Compound & Space group & System & measured & Theory & Remark & Result \\
\hline
RhSn2 & I4/mcm & +1% isotropic strain within the (110) plane & unstrained RhSn2 (C16, I4/mcm): band gap = 0 eV (a metal, no gap) & PBEsol & - & computed band gap 0.00 eV \\
WNbCSi & Pmm2 & - & - & r²SCAN+SOC & - & density of states within about 0.2 eV of the Fermi level 0.444 states/eV per atom; mean Fermi velocity 3.890 10⁵ m/s \\
GaAlSe2 & Pnma & - & - & PBEsol & - & volume 23.3 Å³ per atom \\
CaLaIr & P3m1 & using the SrLaIr cell parameters & - & PBEsol & - & resistivity times mean free path, ρλ (in the basal plane) 44.15 10⁻¹⁶ Ω m²; resistivity times mean free path, ρλ (along c) 35.78 10⁻¹⁶ Ω m² \\
NaRbS & P42/mmc & - & NaRbS (P4/nmm): volume = 27.78 Å³/atom (diffraction) & HSE06 & - & volume 32.5 Å³ per atom \\
SiC3O8 & C2 & - & - & TM & - & volume 8.5 Å³ per atom \\
Ba3La4O9 & R3 & - & - & BEEF-vdW & - & computed band gap 2.97 eV \\
LaYO2H2 & P-4m2 & - & - & HSE06 & doubtful: it includes the strain energy of another functional's geometry & formation energy -2.34 eV per atom \\
Ta2Ti2GeSi & P4mm & strained +1.5% in shear between [110] and [001] & - & PET-OMAD-S (machine-learned potential) & - & energy relative to the unstrained cell 0.635 meV/atom; shear stress 0.893 GPa \\
CaSbS2Br & C2/m & - & - & rev-vdW-DF2 & without LO-TO splitting & highest zone-center phonon 308 cm⁻¹ \\
GeS2 & P3121 & - & GeS2 (I-42d): volume = 22.88 Å³/atom (diffraction) & r²SCAN & - & volume 23.4 Å³ per atom \\
Cs5H3F2 & C2/m & - & - & r²SCAN & - & volume 29.8 Å³ per atom \\